DFT results

formula	symmetry	system	functional	volume [Å³ per atom]	observed
PdCu<sub>2</sub>Ta	Pmmn	-	PET-OMat-S (machine-learned potential)	14.1	-
Bi<sub>2</sub>LuYO<sub>8</sub>	P-1	SL with (m, n) = (2, 2)	SevenNet-l3i5 (machine-learned potential)	13.3	-
Ta2Pd	I4/mcm	-	r²SCAN	17.3	-
Al<sub>2</sub>HgNi<sub>3</sub>	P4/mmm	-	SevenNet-0 (machine-learned potential)	13.2	-
orthorhombic PdTi martensite	-	-	MACE-MPA-0 (machine-learned potential)	15.6	PdTi (Pm-3m): volume = 16.08 Å³/atom (diffraction)
Sr2CaMgPb2	P21/c	2 + 2 superlattice	r²SCAN	33.1	-
CuAlPd<sub>2</sub>	Pmma	SL with (m, n) = (2, 2)	GGA-PBEsol	13.4	-
SnCeO<sub>4</sub>	P4/nmm	SL with (m, n) = (2, 2)	MACE-MPA-0 (machine-learned potential)	12.4	-
monoclinic Sr3Ca3SeTeS4	C2	periodic 2/2 multilayer	PET-OMat-S (machine-learned potential)	27.7	-
Zn<sub>4</sub>Rh<sub>3</sub>Ru<sub>3</sub>Cr<sub>2</sub>	Pmmm	SL with (m, n) = (2, 2)	MACE-MPA-0 (machine-learned potential)	13.6	-
TiO2	I41/amd	-	PET-OMat-S (machine-learned potential)	24.8	TiO2 (P42/mnm): volume = 10.39 Å³/atom (300 K, diffraction)
M-type lutetium tantalate	-	-	r²SCAN	11.8	LuTaO4 (P2/c): volume = 11.92 Å³/atom (diffraction)